DFT results

## α′-Ag$_3$In (space group Pm$\bar{3}$m)
PBE results
volume: 19 A^3/atom
measured: volume 17.79 Å³/atom (diffraction)

## Ge$_5$Si$_2$Sn$_3$ (space group R3m)
r2SCAN results
computed bandgap: 0.0 eV